Calculated properties

formula	symmetry	case	method	result	experimental value
YTe3	Cmcm	-	PBEsol	longitudinal wave velocity v<sub>l</sub> 3.26 km/s; shear-wave speed 1.84 km/s; Debye temperature 186 K	Debye temperature 183.8 K (single crystal, calorimetric, relaxation calorimetry)
orthorhombic BaAg<sub>2</sub>SnS<sub>4</sub> (barium silver tin sulfide)	I222, #23	-	r²SCANh	theoretical energy band gap 1.42 eV	optical gap 1.77 eV (at room temperature, by diffuse reflectance, on a polycrystalline sample)
cubic Co<sub>2</sub>FeSi (cobalt iron silicide)	Fm-3m, #225	-	vdW-DF-cx	net magnetization 1.34 μB per atom	saturation moment per atom 1.492 μB (L2_1 Heusler, 5 K, SQUID magnetometry)
orthorhombic Ga<sub>2</sub>Sn<sub>2</sub>S<sub>5</sub> (gallium tin sulfide)	Pna2<sub>1</sub>, #33	-	LAK	V/N 25.7 Å³/atom	volume 23.33 Å³/atom (diffraction)
NaBaP3O9	P212121	on the r2SCAN structure	G₀W₀@PBE	theoretical min. direct gap 8.95 eV	-
monoclinic Tl<sub>2</sub>SnS<sub>3</sub> (thallium tin sulfide)	C2/m, #12	-	HSEsol	cell parameter a 23.176 Å; b 3.816 Å; unit cell dimension c 7.337 Å; angle between the a and c axes 91.97 deg	-
L12 ZrRh<sub>3</sub>	Pm-3m, #221	-	vdW-DF-cx	C33 352 GPa; C44 159 GPa; C66 159 GPa	-
tetragonal Gd<sub>2</sub>CuO<sub>4</sub> (gadolinium copper oxide)	I4/mmm, #139	-	PBE	local spin moment on Gd 6.78 μ_B; local spin moment on Cu 0.00 μ_B	-